At the GGA-PBE level, Zr3C2 (space group R3m) (remark: doubtful) shows a density of states within about 0.2 eV of the Fermi energy of 0.415 states/eV per atom.

At the LAK level, PtIrTaW (space group Pmm2) (P = 8 GPa) shows a density of states within about 0.2 eV of the Fermi energy of 0.597 states/eV per atom and a ⟨v$_F$⟩ of 4.488 10⁵ m/s.

According to rVV10, MoTiTe$_4$ (space group P$\bar{6}$m2) ((0001) plane strained biaxially by +2.4%) has a density of states within about 0.2 eV of the Fermi energy of 0.332 states/eV per atom, a strain energy per atom of 10.61 meV/atom and an average in-plane stress (tensile positive) of 2.569 GPa.

According to LDA (VWN), NiAs-type BiPt (space group P6$_3$/mmc) has a density of states within about 0.2 eV of the Fermi energy of 0.465 states/eV per atom and a ⟨v$_F$⟩ of 9.166 10⁵ m/s.

According to r2SCAN meta-GGA, SiPb (space group I$\bar{4}$m2) has a density of states within about 0.2 eV of the Fermi energy of 0.449 states/eV per atom and a ⟨v$_F$⟩ of 12.28 10⁵ m/s.

At the rSCAN level, HgIn (space group R-3m) (-0.75% biaxial strain in the (0001) plane) shows a density of states within about 0.2 eV of the Fermi energy of 0.426 states/eV per atom and a ⟨v$_F$⟩ of 12.42 10⁵ m/s.

At the GGA-PBE level, Al$_2$PtRh (space group P4/mmm) ((001) plane strained biaxially by -0.75%) shows a density of states within about 0.2 eV of the Fermi energy of 0.422 states/eV per atom and a ⟨v$_F$⟩ of 5.612 10⁵ m/s.

At the GGA-PBE level, Co (space group Fm$\bar{3}$m) (P = 10 GPa) shows a density of states within about 0.2 eV of the Fermi energy of 1.142 states/eV per atom, a ⟨v$_F$⟩ of 3.770 10⁵ m/s, a spin polarisation of the electronic states near the Fermi level of -74.29 %, a maximum spin magnetic moment on a single atom of 1.620 μB, an unscreened plasma energy averaged over polarisation directions of 7.569 eV and a directionally averaged resistivity–mean free path product of 4.435 10⁻¹⁶ Ω m². In the lab, Co (P63/mmc) shows a product of resistivity and mean free path of 12.2 10⁻¹⁶ Ω m² (film, by Fuchs' model, Fuchs-Sondheimer fit of resistivity against thickness). In the lab, Co (P63/mmc) at ambient pressure shows a plasma energy of 3.97 eV (Drude fit by eye to infrared optical constants). In the lab, Co (cubic close-packed (fcc), nanocrystalline, Fm-3m) shows an ordered moment of 1.8 μB (film, 21.6 nm, for Co, 300 K, SQUID magnetometry).

According to GGA-PBEsol, Ni$_5$Ti (space group F$\bar{4}$3m) has a density of states within about 0.2 eV of the Fermi energy of 1.088 states/eV per atom.

According to PW91, an isolated sheet of SnTiSe$_4$ (+1.6% in-plane biaxial strain) (remark: doubtful) has a density of states within about 0.2 eV of the Fermi energy of 0.254 states/eV per atom.

According to revPBE+D3(BJ), R8 Sn has a density of states within about 0.2 eV of the Fermi energy of 0.200 states/eV per atom.

At the GGA-PBE level, CuAl (space group P6$_3$/mmc) (at the lattice parameters of SnCu) shows a density of states within about 0.2 eV of the Fermi energy of 0.533 states/eV per atom, a ⟨v$_F$⟩ of 8.734 10⁵ m/s, an unscreened plasma energy averaged over polarisation directions of 8.258 eV, a basal-plane Drude plasma energy ħω_p of 8.359 eV, a directionally averaged resistivity–mean free path product of 7.340 10⁻¹⁶ Ω m² and a basal-plane ρλ of 7.515 10⁻¹⁶ Ω m².

At the SCAN level, YLa (space group P6$_3$/mmc) (P = 4 GPa) shows a density of states within about 0.2 eV of the Fermi energy of 1.101 states/eV per atom.

According to r2SCAN meta-GGA, TiBaTe$_3$ (space group P6$_3$/mmc) ((0001) plane strained biaxially by +1%) has a density of states within about 0.2 eV of the Fermi energy of 0.386 states/eV per atom, a strain energy per atom of 1.329 meV/atom and an average in-plane stress (tensile positive) of 0.674 GPa.

According to GGA-PBEsol, NiAgRu$_6$ (space group P$\bar{6}$m2) (at the lattice parameters of Co$_6$AgNi) has a density of states within about 0.2 eV of the Fermi energy of 1.194 states/eV per atom.

According to r2SCAN meta-GGA, Pb2Si3C3Sn2 (space group R3m) has a density of states within about 0.2 eV of the Fermi energy of 0.200 states/eV per atom.